First-principles data

Q: What does PBEsol give for RuRh2Al3 (space group #164) (lattice fixed to that of RuNi2Al3)?
A: The density of states within about 0.2 eV of the Fermi level is 0.178 states/eV per atom.

Q: What does HSE06 give for ZrNbSe2Te2 (space group #164) (lattice fixed to that of ZrTiSe2Te2)?
A: The density of states within about 0.2 eV of the Fermi level is 0.397 states/eV per atom.

Task: estimate the vdW-DF-cx result for Hf4AlC2Te (space group #187).
Answer: density of states within about 0.2 eV of the Fermi level 0.209 states/eV per atom

Task: estimate the v2-sregTM result for Ni4CuSn (space group C2/m).
Answer: density of states within about 0.2 eV of the Fermi level 0.813 states/eV per atom

Task: estimate the OFR2 result for PdAuBi2 (space group P-3m1) (at 2 GPa).
Answer: density of states within about 0.2 eV of the Fermi level 0.428 states/eV per atom and mean Fermi velocity 7.436 10⁵ m/s

Q: What does LAK give for NbW4Mo5 (space group #123) (remark: doubtful: the k-mesh, or the interpolation on it, may be too coarse)?
A: The density of states within about 0.2 eV of the Fermi level is 0.541 states/eV per atom.

Task: estimate the HSE06 result for B19 MoPt (+0.5% uniaxial deformation along [100]).
Answer: density of states within about 0.2 eV of the Fermi level 0.405 states/eV per atom, mean Fermi velocity 5.734 10⁵ m/s, energy relative to the unstrained cell 0.675 meV/atom and uniaxial stress, positive in tension 2.748 GPa

Task: estimate the HSEsol result for EuPtAl2 (space group #63).
Answer: density of states within about 0.2 eV of the Fermi level 0.402 states/eV per atom, spin polarisation near the Fermi level 14.64 % and largest spin moment on one atom 6.954 μB

Measurements on Cu (Fm-3m) find a shear modulus of 48.3 GPa (293 K, isotropic aggregate), a Young's modulus of 125 GPa (fcc, 298 K), a C11 of 168.4 GPa (fcc) and a C12 of 124.9 GPa (fcc).
Task: estimate the PBEsol result for Cu.
Answer: density of states within about 0.2 eV of the Fermi level 0.296 states/eV per atom, mean Fermi velocity 10.98 10⁵ m/s, shear modulus (Hill average) 58.90 GPa, Young's modulus (Hill average) 158.0 GPa, elastic constant C11 205.9 GPa and elastic constant C12 145.9 GPa

Task: estimate the r2SCAN result for GdH3 (space group #194) (biaxial ε_∥ = -2%, (0001) plane).
Answer: density of states within about 0.2 eV of the Fermi level 0.024 states/eV per atom, spin polarisation near the Fermi level 78.36 %, largest spin moment on one atom 6.771 μB, energy relative to the unstrained cell 7.079 meV/atom and mean in-plane stress, positive in tension -5.481 GPa

As measured, unstrained Co2B (tetragonal I4/mcm) has an ordered moment of 0.76 μB (for Co, magnetization).
Q: What does PBEsol give for Co2B (space group I4/mcm) (+1% uniaxial strain along [110])?
A: The density of states within about 0.2 eV of the Fermi level is 1.066 states/eV per atom, the spin polarisation near the Fermi level is -49.35 %, the largest spin moment on one atom is 0.965 μB, the energy relative to the unstrained cell is 0.794 meV/atom and the uniaxial stress, positive in tension is 2.929 GPa.

Task: estimate the rVV10 result for TiSnS2Se2 (space group #12) (biaxial ε_∥ = +1.6%, (100) plane).
Answer: density of states within about 0.2 eV of the Fermi level 0.301 states/eV per atom, energy relative to the unstrained cell 3.988 meV/atom and mean in-plane stress, positive in tension 1.634 GPa

Task: estimate the HISS result for Ni3Ga (space group #139) (remark: doubtful: the average over energy may be far from the value at the Fermi level itself, and can even change the other way).
Answer: density of states within about 0.2 eV of the Fermi level 0.390 states/eV per atom

Q: What does r2SCAN+D3(BJ)-ATM give for ScTa2In4 (space group #139)?
A: The density of states within about 0.2 eV of the Fermi level is 0.429 states/eV per atom.

Task: estimate the PBEsol result for K2AlF6 (space group #164).
Answer: density of states within about 0.2 eV of the Fermi level 1.425 states/eV per atom

Q: What does PBEsol give for UCoGa5 (space group P4/mmm) (+1% biaxial strain in the (001) plane)?
A: The density of states within about 0.2 eV of the Fermi level is 0.625 states/eV per atom, the energy relative to the unstrained cell is 2.251 meV/atom and the mean in-plane stress, positive in tension is 2.192 GPa.

Q: What does HSE06 give for YPd5Al2 (space group #139)?
A: The density of states within about 0.2 eV of the Fermi level is 0.203 states/eV per atom.

Task: estimate the LAK result for Mg5Au3 (space group #65).
Answer: density of states within about 0.2 eV of the Fermi level 0.265 states/eV per atom

Task: estimate the r2SCAN result for Heusler TiRu2Al (space group #225).
Answer: density of states within about 0.2 eV of the Fermi level 0.882 states/eV per atom, mean Fermi velocity 3.425 10⁵ m/s, shear modulus (Hill average) 100.9 GPa, Young's modulus (Hill average) 263.4 GPa, elastic constant C11 364.4 GPa and elastic constant C12 156.9 GPa

Q: What does HSE06 give for LaCuPb (space group #186) (lattice fixed to that of DyCuPb)?
A: The density of states within about 0.2 eV of the Fermi level is 0.125 states/eV per atom.

Task: estimate the PBEsol result for Na6CdSn2 (space group C2/m) (-3% biaxial strain in the (100) plane, other dimensions held).
Answer: density of states within about 0.2 eV of the Fermi level 0.167 states/eV per atom, energy relative to the unstrained cell 8.741 meV/atom and mean in-plane stress, positive in tension -1.473 GPa

Task: estimate the PBEsol result for Sr5CaCd4 (space group #123).
Answer: density of states within about 0.2 eV of the Fermi level 0.788 states/eV per atom

Task: estimate the HSE06 result for HgSnBi (space group #107) (lattice fixed to that of InSnBi).
Answer: density of states within about 0.2 eV of the Fermi level 0.450 states/eV per atom and mean Fermi velocity 11.67 10⁵ m/s

Task: estimate the r2SCAN result for Sc3SiS2 (space group #71) (biaxial ε_∥ = -1%, (001) plane).
Answer: density of states within about 0.2 eV of the Fermi level 0.292 states/eV per atom, energy relative to the unstrained cell 2.378 meV/atom and mean in-plane stress, positive in tension -2.079 GPa